Calculated properties

[PET-OMAD-S (machine-learned potential)] SnGeSi₆ [Pmm2, No. 25], P = 1 GPa: lowest zone-centre optic mode frequency (negative when imaginary) = 60.83 cm⁻¹
[r²SCAN] K₄SeTe [R3̄m, No. 166] (remark: doubtful: two programs disagree under PBEsol): reciprocal of the direction-averaged inverse hole effective mass = 2.270 m_0
[GGA-PBEsol] Au₂MgSiS₄ [Pmn2₁, No. 31]: mean atomic volume = 20.8 Å3/atom
[GGA-PBEsol] Al₄PAs₃ [R3m, No. 160], P = 4 GPa: lowest zone-centre optic mode frequency (negative when imaginary) = 55.39 cm⁻¹, isotropic average of the lattice thermal conductivity tensor at 300 K = 43.83 W/m-K, phonon thermal conductivity κ_ph in the plane normal to c at 300 K = 47.28 W/m-K, isotopically pure lattice thermal conductivity κ_pure at 300 K, averaged over x, y and z = 43.83 W/m-K
[GFN1-xTB (tight binding)] hexagonal BN, +1% uniaxial deformation along [112̄0]: lowest zone-centre optic mode frequency (negative when imaginary) = 11.53 cm⁻¹
[GGA-PBEsol] MoO₃ [P6₃, No. 173], (101̄0) biaxial strain, ε = +1.2%: total (electronic + ionic) dielectric constant = 17.3 [lab value: unstrained MoO3 (Pnma): static permittivity = 18 (298 K, at 1-40 kHz)]
[GGA-PBEsol] ScB₃N₄ [Pm, No. 6]: formation enthalpy = -1.06 eV atom⁻¹
[r2SCAN+D3(BJ)] CO₂ [Pnma, No. 62], P = 1 GPa (remark: without LO-TO splitting): ω_max(Γ) = 2422 cm⁻¹ [lab value: CO2 (alpha-CO2 (cubic), Pa-3): highest zone-centre phonon = 2344 cm⁻¹ (film, 65 K, infrared transmission spectroscopy)]
[LDA] AlS [R3̄m, No. 166] (remark: without LO-TO splitting): ω_max(Γ) = 499 cm⁻¹
[r²SCAN] PbCdSSe [C2/m, No. 12]: reciprocal of the direction-averaged inverse hole effective mass = 0.521 m_0
[GGA-PBEsol] Ba₅Se₄Te [Immm, No. 71]: calculated E_gap = 1.65 eV
[MVS] TiTeSe [Cm, No. 8]: density of states within about 0.4 eV of the Fermi energy = 0.375 states/eV per atom
[BEEF-vdW] Sc8Zr2ZnHg [I4/mmm]: formation enthalpy = -0.07 eV atom⁻¹
[v2-sregTM] ScCo2Al [Fm-3m], on the lattice of ScCo2Sn: density of states within about 0.2 eV of the Fermi energy = 0.232 states/eV per atom, avg. Fermi velocity v_F = 2.832 10⁵ m/s, largest local magnetic moment (spin contribution) = 0.001 Bohr magnetons
[r²SCAN] MgSc₂HfO₆ [R3, No. 146]: total (electronic + ionic) dielectric constant = 16.6
[r²SCAN] BaYPd₂Ga₂ [P3̄m1, No. 164]: formation enthalpy = -0.80 eV atom⁻¹
[GGA-PBEsol] AlB3N4 [P-4m2]: lowest zone-centre optic mode frequency (negative when imaginary) = 279.2 cm⁻¹, isotropic average of the lattice thermal conductivity tensor at 300 K = 230.8 W/m-K, phonon thermal conductivity κ_ph in the plane normal to c at 300 K = 271.6 W/m-K, c-axis phonon thermal conductivity κ_ph at T = 300 K = 149.2 W/m-K, isotopically pure lattice thermal conductivity κ_pure at 300 K, averaged over x, y and z = 256.5 W/m-K
[r2SCAN+SOC] Ta2NbWMo2 [Cmmm]: density of states within about 0.2 eV of the Fermi energy = 0.651 states/eV per atom
[HSE06] W2CoIrNi2Si6 [Fmm2]: calculated E_gap = 0.00 eV
[r²SCAN] Sr₃Mg₃N₂Sb₂ [Fmmm, No. 69]: mean atomic volume = 22.3 Å3/atom
[HSE06] Fe₄Al₃ [I4/mmm, No. 139], ε = +4.5% along [001], all other strain components zero: net magnetic moment μ = 1.57 μB/atom
[DD-r2SCANH] LiTiRhPb [F4̄3m, No. 216], P = 2.5 GPa: calculated E_gap = 1.41 eV
[mTASK] MgZnSSe [R3m, No. 160], P = 1 GPa: calculated min. direct gap = 3.509 eV
[GGA-PBEsol] MgSiPAs [I2₁2₁2₁, No. 24]: mean atomic volume = 21.9 Å3/atom
[r2SCAN+rVV10] NbIr₅ [Cmmm, No. 65]: density of states within about 0.2 eV of the Fermi energy = 0.561 states/eV per atom
[GGA-PBEsol] Pb₃ZnS₂Se₂ [R3m, No. 160] (remark: doubtful: the cell is unstable against strain in DFT): elastic stiffness coefficient c11 = -92.21 GPa, elastic stiffness coefficient c12 = 214.2 GPa, elastic stiffness coefficient c13 = 38.95 GPa, elastic stiffness coefficient c33 = 75.24 GPa, elastic stiffness coefficient c44 = -98.93 GPa
[GGA-PBEsol] NbAg₄ [I4/m, No. 87], (001) biaxial strain, ε = -2% (remark: without LO-TO splitting): ω_max(Γ) = 195 cm⁻¹
[GGA-PBEsol] Nb₃Au₂ [I4/mmm, No. 139], (001) biaxial strain, ε = +2.4%: mean atomic volume = 17.7 Å3/atom [lab value: unstrained Nb3Au2 (I4/mmm): volume = 17.34 Å³/atom (diffraction)]
[MACE-MPA-0 (machine-learned potential)] Ga₂SbSe [P4/mmm, No. 123]: bulk modulus B_0 = 44 GPa
[GGA-PBEsol] Mg₃ZnSe₄ [R3̄m, No. 166] (remark: doubtful): total (electronic + ionic) dielectric constant = 26.1
[GGA-PBEsol] InGa₂Al₃As₄Sb₂ [Cm, No. 8], ε = +3% along [100], all other strain components zero: E_strained − E_unstrained = 7.652 meV/atom, uniaxial stress σ (positive in tension) = 3.106 GPa
[r²SCAN] BaRhIrSn₂ [I4̄m2, No. 119]: density of states within about 0.2 eV of the Fermi energy = 0.368 states/eV per atom, isotropically averaged Drude plasma energy = 3.383 eV, ħω_p,ab = 2.890 eV, intraband plasma frequency ω_p (E ∥ c) = 4.199 eV, ρ_0λ averaged over transport directions = 27.49 10⁻¹⁶ Ω m², ρλ figure of merit for basal-plane transport = 31.72 10⁻¹⁶ Ω m²